DFT results

tetragonal Ca1 O6 Sr1 Ta2 [P4/mmm], external pressure of 8 GPa by HSE06 => calculated band gap 0.00 eV
1T-platinum diselenide by LDA => electronic density of states near the Fermi level (within about 0.2 eV) 0.254 states/eV per atom
γ′-Fe3NiN, +1.5% axial strain along [110] at fixed cross-section by LDA => DOS at E_F 1.459 states/eV per atom, near-E_F spin polarization -40.36 %, maximum spin magnetic moment on a single atom 1.909 μB
Cu [Fm-3m] by PBE => bulk modulus B 138 GPa [experiment: bulk modulus 137.3 GPa (fcc, 300 K, resonant ultrasound spectroscopy)]
Mg4SeTe3 [P3m1], -1.5% biaxial strain in the (0001) plane, other dimensions held by PW91 => calculated smallest valence-to-conduction band gap at the same k-point 2.059 eV
monoclinic MnCl2 (manganese(II) chloride) [C2/m] by r²SCAN+rVV10 => maximum spin magnetic moment on a single atom 4.513 μB
GeSe (germanium selenide), two-dimensional crystal, biaxial in-plane strain ε = +1.5% by PBEsol => lowest zone-center optical phonon frequency (negative if imaginary) 70.79 cm⁻¹
rhombohedral B6 La4 Ni3 [R-3m] by PBE => mean atomic volume 15.0 A^3/atom
rhombohedral Lu1 Se2 Tl1 [R-3m] by PET-OMat-S (machine-learned potential) => lowest zone-center optical phonon frequency (negative if imaginary) 37.27 cm⁻¹
monoclinic Cd1 O8 W2 Zn1 [P2], +3% axial strain along [010] at fixed cross-section by LDA => mean nearest-neighbour distance 1.891 Å, shortest Zn nearest-neighbour distance 2.031 Å, d_max from Zn to its first coordination shell 2.353 Å
NbSn2STe4Se, sheet by PBE (remark: doubtful) => electronic density of states near the Fermi level (within about 0.2 eV) 0.314 states/eV per atom
CuPt-ordered Ga2PAs [R3m], +1.5% biaxial strain in the (11-20) plane, other dimensions held by GFN1-xTB (tight binding) => lowest zone-center optical phonon frequency (negative if imaginary) 61.18 cm⁻¹
monoclinic Ge1 Sb2 Se1 Te3 [Cm], under biaxial strain of -3% in the (010) plane, other dimensions fixed by rev-vdW-DF2 => mean nearest-neighbour distance 2.872 Å, shortest Te nearest-neighbour distance 2.810 Å, d_max from Te to its first coordination shell 3.187 Å
PtPdSe3S [P21], -3% uniaxial strain along [010] by rev-vdW-DF2 => cell parameter a 5.816 Å, lattice parameter b 5.507 Å, cell parameter along the c axis 8.137 Å, ρ 7.273 g/cc, mean nearest-neighbour distance 2.373 Å, shortest Pd nearest-neighbour distance 2.442 Å
HfTi3Si8 [C222] by PBEsol => E_form -0.64 eV/atom
Co3Pt3Ni2 [Pmm2] by LAK => net magnetization 1.12 μB per atom
orthorhombic P (phosphorus) [Cmce], (010) in-plane biaxial strain of +1.6% by PBE+D3(BJ) => cell parameter a 3.380 Å, lattice parameter b 10.17 Å, cell parameter along the c axis 4.231 Å, ρ 2.829 g/cc, mean nearest-neighbour distance 2.248 Å, shortest P nearest-neighbour distance 2.248 Å [experiment: P (A17, Cmce): a = 3.31 Å (293 K, on the paper's own axes); unstrained P (black phosphorus, Cmce): density 2.699 g/cm³ (293 K)]
orthorhombic Al2 Co1 Pt1 [Imm2] by MACE-MPA-0 (machine-learned potential) => bulk modulus B 192 GPa
WReO6 [P4/mmm] by WC => mean atomic volume 13.6 A^3/atom
trigonal lithium niobate, [1-100] axis strained uniaxially by +1% by GLLB-SC (remark: doubtful) => average electron effective mass 1.56 m₀
monoclinic Co1 Ni1 Pt2 Si4 [Pm], external pressure of 1.5 GPa by PBEsol => electronic density of states near the Fermi level (within about 0.2 eV) 0.284 states/eV per atom
double perovskite Ba2ScNbO6 [Fm-3m] by PBE (remark: without LO-TO splitting) => ω_max(Γ) 763 cm⁻¹
GaAlP2 [R3m] by PET-OMat-S (machine-learned potential) => E_form -0.52 eV/atom
Ga2AlAs3 [Cm], -1.5% uniaxial strain along [100] by PBE => calculated smallest valence-to-conduction band gap at the same k-point 0.507 eV
tetragonal Al1 La2 O6 Ru1 [P4/mmm] by LDA => electronic density of states near the Fermi level (within about 0.2 eV) 0.347 states/eV per atom
stannite-type silver zinc tin sulfide by PBE+rVV10L (remark: doubtful: it includes the strain energy of another functional's geometry) => total-energy difference E − E_Pmn21 6.53 meV/atom
rhombohedral Ge7 Si3 [R3m], external pressure of 0.5 GPa by PBE => cell parameter a 3.994 Å, cell parameter along the c axis 48.87 Å, ρ 4.373 g/cc, mean nearest-neighbour distance 2.426 Å, shortest Ge nearest-neighbour distance 2.422 Å, d_max from Ge to its first coordination shell 2.486 Å
triclinic H8 Li2 Ti1 Zn1 [P-1], +3% axial strain along [001] at fixed cross-section by PET-OMat-S (machine-learned potential) (remark: doubtful: it relaxed to a cell whose proportions differ from the given one's by over 8%) => energy difference ΔE with respect to the unstrained lattice 0.317 meV/atom, uniaxial stress (tension positive) 0.358 GPa
tetragonal Fe9 Pd1 Pt2 [P4/mmm] by PW91 => net magnetization 2.10 μB per atom
chalcopyrite copper indium diselenide [I-42d], (001) in-plane biaxial strain of +1% by PBE => cell parameter a 5.928 Å, cell parameter along the c axis 11.66 Å, ρ 5.453 g/cc, mean nearest-neighbour distance 2.506 Å, shortest Se nearest-neighbour distance 2.456 Å, d_max from Se to its first coordination shell 2.657 Å [experiment: unstrained CuInSe2 (I-42d): density 5.75 g/cm³; unstrained CuInSe2 (chalcopyrite, I-42d): a = 5.785, c = 11.57 Å (298 K)]
B2 LuMg [Pm-3m] by PBE => c44 48.29 GPa, Drude plasma energy ħω_p averaged over directions 4.738 eV, (ρλ)_avg over directions 10.13 10⁻¹⁶ Ω m², VRH Poisson's ratio 0.261
manganese aluminum boride MAB phase, [100] axis strained uniaxially by -0.5% by PBE => electronic density of states near the Fermi level (within about 0.2 eV) 0.505 states/eV per atom, near-E_F spin polarization 31.92 %, maximum spin magnetic moment on a single atom 0.419 μB, energy difference ΔE with respect to the unstrained lattice 0.286 meV/atom, uniaxial stress (tension positive) -1.774 GPa [experiment: unstrained Mn2AlB2 (Cmmm): ordered moment 0.71 μB (for Mn, 1.6 K, neutron powder diffraction)]